{"compound": "AuSn₂", "space_group": "#139", "system": "-1.2% isotropic strain within the (001) plane", "method": "PET-MAD-S 1.6 (machine-learned potential)", "atomic volume [Å3/atom]": 23.2, "lab value": "unstrained AuSn2 (Pbca): volume 23.72 Å³/atom (diffraction)"}
{"compound": "In₄GaP₂Sb₃", "space_group": "#160", "system": "+2.4% axial strain in the [0001] direction", "method": "PBE+D3(BJ)", "atomic volume [Å3/atom]": 30.6}
{"compound": "BaSn₂PAs", "space_group": "#99", "method": "DFT-r2SCAN", "atomic volume [Å3/atom]": 34.3}
{"compound": "Na₂TaBiO₆", "space_group": "#123", "system": "-2% axial strain in the [100] direction", "method": "MACE-MPA-0 (machine-learned potential)", "atomic volume [Å3/atom]": 13.5}
{"compound": "Cr₃Fe₃Ni₂C₂", "space_group": "#115", "system": "+1.6% axial strain in the [110] direction", "method": "DFT-PBEsol", "remark": "doubtful", "atomic volume [Å3/atom]": 10.4}
{"compound": "Pt2NiAg2Cu7", "space_group": "Pmmm", "system": "at 4 GPa", "method": "EAM (force field)", "atomic volume [Å3/atom]": 12.5}
{"compound": "Ti₃Co₃Ge₂Si", "space_group": "#174", "system": "+2% isotropic strain within the (0001) plane", "method": "DFT-r2SCAN", "atomic volume [Å3/atom]": 13.5}
{"compound": "CdMnTe₂", "space_group": "#160", "system": "-0.75% axial strain in the [112̄0] direction", "method": "DFT-PBE", "remark": "not the ground state", "atomic volume [Å3/atom]": 34.0}
{"compound": "Sb", "space_group": "R-3", "method": "DFT-PBE", "atomic volume [Å3/atom]": 31.3, "lab value": "Sb (R-3m): volume 30.21 Å³/atom (299 K, diffraction)"}
{"compound": "niobium monocarbide (NbC)", "space_group": "#187", "method": "DFT-PBE", "atomic volume [Å3/atom]": 11.7, "lab value": "NbC (Fm-3m): volume 11.16 Å³/atom (diffraction)"}
{"compound": "HfZrN₂F₂", "space_group": "#115", "system": "+3% axial strain in the [110] direction", "method": "DFT-PBEsol", "atomic volume [Å3/atom]": 11.4}
{"compound": "YCd₄PO₄", "space_group": "#123", "system": "+2.4% isotropic strain within the (001) plane", "method": "DFT-r2SCAN", "atomic volume [Å3/atom]": 17.0}